Calculated properties

[DFT (r2SCAN)] β-silver orthovanadate (remark: has imaginary modes): electronic dielectric constant = 5.00, refractive index = 2.24, optical anisotropy Δn = 0.026, below-bandgap Fresnel reflectance = 0.146, high-frequency polarizability α_∞ = 16.6 Å³ per formula unit, highest polar longitudinal optical phonon frequency = 825 1/cm
[DFT (r2SCAN)] Ba3YRhO6 (R-3c): electronic dielectric constant = 4.74, ionic dielectric constant = 10.2, refractive index = 2.18, optical anisotropy Δn = 0.147, below-bandgap Fresnel reflectance = 0.137, high-frequency polarizability α_∞ = 23.4 Å³ per formula unit
[hybrid DFT (HSE06)] calcium lanthanum sulfide (CaLa2S4) (I-42d): electronic dielectric constant = 6.30, refractive index = 2.51, optical anisotropy Δn = 0.011, below-bandgap Fresnel reflectance = 0.185, high-frequency polarizability α_∞ = 25.2 Å³ per formula unit [expt.: CaLa2S4 (I-43d): refractive index = 2.6 (single crystal, long-wavelength electronic limit n_inf, extrapolated)]
[hybrid DFT (HSE06)] LiSrGaN2 (C2/m): electronic dielectric constant = 5.24, refractive index = 2.29, optical anisotropy Δn = 0.020, below-bandgap Fresnel reflectance = 0.154, high-frequency polarizability α_∞ = 9.06 Å³ per formula unit
[hybrid DFT (HSE06)] BaAg2GeSeS3 (P1): electronic dielectric constant = 5.88, refractive index = 2.42, optical anisotropy Δn = 0.188, below-bandgap Fresnel reflectance = 0.173, high-frequency polarizability α_∞ = 28.4 Å³ per formula unit
[hybrid DFT (HSE06)] Ca3Si9B36C (R3m): electronic dielectric constant = 8.27, refractive index = 2.88, optical anisotropy Δn = 0.064, below-bandgap Fresnel reflectance = 0.234, high-frequency polarizability α_∞ = 83.2 Å³ per formula unit
[hybrid DFT (HSE06)] double perovskite Ca2AlTaO6: electronic dielectric constant = 3.81, refractive index = 1.95, optical anisotropy Δn = 0.012, below-bandgap Fresnel reflectance = 0.104, high-frequency polarizability α_∞ = 12.8 Å³ per formula unit
[r²SCAN and r²SCAN+rVV10] Ag3TaTe2Se2 (Cmm2): electronic dielectric constant = 5.98, ionic dielectric constant = 0.41, refractive index = 2.45, optical anisotropy Δn = 0.062, below-bandgap Fresnel reflectance = 0.176, high-frequency polarizability α_∞ = 36.3 Å³ per formula unit
[DFT (r2SCAN)] lanthanum tantalate (LaTaO4) (P2/c): electronic dielectric constant = 4.34, ionic dielectric constant = 12.3, refractive index = 2.08, optical anisotropy Δn = 0.115, below-bandgap Fresnel reflectance = 0.123, high-frequency polarizability α_∞ = 10.4 Å³ per formula unit [expt.: LaTaO4 (monoclinic P21/c): electronic permittivity = 4.63 (ceramic, 300 K, infrared reflectivity fit)]
[hybrid DFT (HSE06)] Sr4BiO6 (R-3c): electronic dielectric constant = 4.05, refractive index = 2.01, optical anisotropy Δn = 0.048, below-bandgap Fresnel reflectance = 0.113, high-frequency polarizability α_∞ = 21.8 Å³ per formula unit
[r²SCAN and r²SCAN+rVV10] CuC3N3H4Br (P-1): electronic dielectric constant = 3.28, ionic dielectric constant = 1.12, refractive index = 1.81, optical anisotropy Δn = 0.224, below-bandgap Fresnel reflectance = 0.083, high-frequency polarizability α_∞ = 14.5 Å³ per formula unit
[r²SCAN and HSE06] Cu3Nb2O8 (P-1): electronic dielectric constant = 4.05, ionic dielectric constant = 6.86, refractive index = 2.01, optical anisotropy Δn = 0.247, below-bandgap Fresnel reflectance = 0.113, high-frequency polarizability α_∞ = 20.6 Å³ per formula unit
[DFT (r2SCAN)] lanthanum phosphate (LaPO4) (P6222): electronic dielectric constant = 2.79, ionic dielectric constant = 5.59, refractive index = 1.67, optical anisotropy Δn = 0.089, below-bandgap Fresnel reflectance = 0.063, high-frequency polarizability α_∞ = 8.71 Å³ per formula unit [expt.: LaPO4 (monazite, P21/c): refractive index = 1.785 (at 589 nm, least principal value)]
[hybrid DFT (HSE06)] Sr3LaNb3O12 (R3): electronic dielectric constant = 4.27, refractive index = 2.07, optical anisotropy Δn = 0.166, below-bandgap Fresnel reflectance = 0.121, high-frequency polarizability α_∞ = 31.6 Å³ per formula unit
[DFT (r2SCAN)] Ca3MoO6 (C2/m) (remark: has imaginary modes): electronic dielectric constant = 4.39, refractive index = 2.10, optical anisotropy Δn = 0.042, below-bandgap Fresnel reflectance = 0.125, high-frequency polarizability α_∞ = 16.5 Å³ per formula unit, highest polar longitudinal optical phonon frequency = 767 1/cm
[hybrid DFT (HSE06)] BaGeRuO6 (P312): electronic dielectric constant = 4.58, refractive index = 2.14, optical anisotropy Δn = 0.371, below-bandgap Fresnel reflectance = 0.132, high-frequency polarizability α_∞ = 16.8 Å³ per formula unit